Simulation summary

We ran r2SCAN on the (30-32) surface of Mg2Sn [P-62m] and found that its VBM depth below vacuum is 3.89 eV.
When lithium pyrophosphate [P1̄] is calculated with r2SCAN, the magnetic moment is 0.00 Bohr magnetons per atom.
We ran r²SCAN+rVV10 on Hg2CdTeS2 [Cmc21] and found that its volume is 28.2 Å^3/atom.
We ran r2SCAN on a (201)-oriented surface of NbNi₄As₂ (niobium nickel arsenide) [P4₂/mnm] (NM calculation) and found that its electron work function is 4.67 eV.
When CrZr₃S₆ (chromium zirconium sulfide) [R3̄] is calculated with r2SCAN, the modulus of elasticity in shear is 42.6 GPa and the E-modulus is 102 GPa.
We ran the RPA on formation and cohesion (on r²SCAN's orbitals) on Sc₂TiO₅ (scandium titanium oxide) [Cmcm] and found that its RPA atomization energy per atom is 6.70 eV atom⁻¹.
When Sr3Cu4Ge4 [Immm] is calculated with r2SCAN, the ρ_calc is 6.04 g/cm³, the decomposition energy (negative if stable) is 141 meV per atom, the cohesive energy per atom is 3.64 eV atom⁻¹ and the Fermi-level density of states is 0.58 per eV per atom.
We ran r²SCAN+U on barium chromate(V) [C2] and found that its ρ_calc is 5.24 g/cm³ and its decomposition energy (negative if stable) is -34 meV per atom. As measured, Ba3Cr2O8 (hexagonal, R-3m) has a density of 5.25 g/cm³ (298 K).
We ran r2SCAN on La₁₂Ni₅Bi intermetallic [Immm] and found that its magnetic moment is 0.00 Bohr magnetons per atom.
We ran DFT (HSE06) on copper metavanadate [P1̄] and found that its energy gap Eg of the HSE06 starting point for one-shot GW is 3.31 eV.
When InAlO₃ (indium aluminum oxide) [R3c] is calculated with r2SCAN, the modulus of elasticity in shear is 108 GPa and the E-modulus is 273 GPa.
When a (110)-oriented surface of Sc₂WO₆ (scandium tungsten oxide) [P4₂/mnm] is calculated with r2SCAN, the surface energy per unit area is 0.94 J/m2.
When a (123̄0)-oriented surface of Sc₂Mn₃Cu₉Sb₇ (scandium manganese copper antimonide) [P6̄] is calculated with r2SCAN (remark: perhaps lowered by a distortion), the surface energy per unit area is 0.59 J/m2.
When Cu3Ge [P63/mmc] is calculated with r2SCAN, the ρ_calc is 8.83 g/cm³, the decomposition energy (negative if stable) is 19 meV per atom, the cohesive energy per atom is 3.87 eV atom⁻¹ and the Fermi-level density of states is 0.25 per eV per atom.
We ran r²SCAN+U on GaMoF₆ (gallium molybdenum fluoride) [R3̄] (remark: the magnetic order is undecided) and found that its largest atom-resolved magnetic moment is 1.78 μ_B, its magnetization is 0.34 T and its energetic preference for ferromagnetism over the lowest-lying alternative ordering is 0.0 meV per magnetic atom.
We ran r²SCAN+U on CuV₅O₁₂ (copper vanadium oxide) [C2] and found that its ΔEf is -2.21 eV atom⁻¹.
We ran r2SCAN on a hexagonal BaFeO₃(101̄3) slab and found that its surface energy per unit area is 1.03 J/m2.
We ran r2SCAN on Sc3GaN [Pm-3m] and found that its ΔEf is -1.29 eV atom⁻¹.
When a (001)-oriented surface of Ti₈O₁₃ (titanium oxide) [C2/m] is calculated with r2SCAN, the surface energy per unit area is 0.89 J/m2.
When Ba₂Ag₂HfSe₅ (barium silver hafnium selenide) [C2/m] is calculated with r²SCAN+rVV10, the ρ_calc is 6.70 g/cm³, the decomposition energy (negative if stable) is 31 meV per atom and the cohesive energy per atom is 4.56 eV atom⁻¹.
When potassium ferrate [Pnma] is calculated with r²SCANh, the calculated energy gap is 3.05 eV.
We ran r²SCAN+rVV10 on the (10-2) surface of SiClF3 [P21] and found that its surface energy per unit area is 0.10 J/m2.
We ran r2SCAN on Cd1 Mg2 Se2 Te1 [Cmc2₁] and found that its modulus of elasticity in shear is 15 GPa and its E-modulus is 42 GPa.
We ran r²SCAN+DMFT at 600 K, paramagnetic on lithium ruthenate [C2/m] and found that its maximum instantaneous local moment along a single axis (DMFT) is 1.59 μ_B, its largest long-time local moment (z component, paramagnetic DMFT) is 0.62 μ_B and its paramagnetic DMFT band gap is 0.0 eV. Measurements on Li2RuO3 (monoclinic dimerized honeycomb (valence bond crystal), P21/m) find a band gap of 0.11 eV (single crystal, 300 K, infrared reflectance with Tauc-Lorentz fit).
When N2 S1 U2 [P3̄m1] is calculated with r2SCAN, the ΔEf is -1.89 eV atom⁻¹.
We ran r2SCAN on a Ge2 O6 Zr1(101̄1) slab [P3̄1m] and found that its VBM depth below vacuum is 7.39 eV.
We ran r2SCAN on HfNi₂Al₅ intermetallic [I4/mmm] and found that its ΔEf is -0.58 eV atom⁻¹.
We ran DD-r²SCANH with spin-orbit coupling on P6 Si4 Sr3 [P2₁/m] and found that its calculated energy gap is 1.36 eV.
When ilmenite-type sodium bismuthate is calculated with r2SCAN, the modulus of elasticity in shear is 32 GPa and the E-modulus is 82 GPa.
We ran r²SCAN+DMFT at 600 K with a fixed double counting, paramagnetic on Zr₄Co₂In₅ intermetallic [P2/m] and found that its paramagnetic DMFT band gap is 0.0 eV, its DMFT mass enhancement is 1.11, its electronic specific heat coefficient γ per formula unit from dynamical mean-field theory is 14.7 mJ/(mol K²), its DMFT instantaneous local magnetic moment is 1.416 μ_B and its long-lived local magnetic moment (DMFT) is 0.14 μ_B.
When a (100)-oriented surface of Rh₂CuZn₃ intermetallic [Cmmm] is calculated with r2SCAN, the electron work function is 4.58 eV.
When Nb₃Fe₂₀B₆ (niobium iron boride) [Fm3̄m] is calculated with r2SCAN, the ρ_calc is 7.77 g/cm³, the decomposition energy (negative if stable) is 83 meV per atom, the cohesive energy per atom is 5.33 eV atom⁻¹ and the Fermi-level density of states is 0.54 per eV per atom.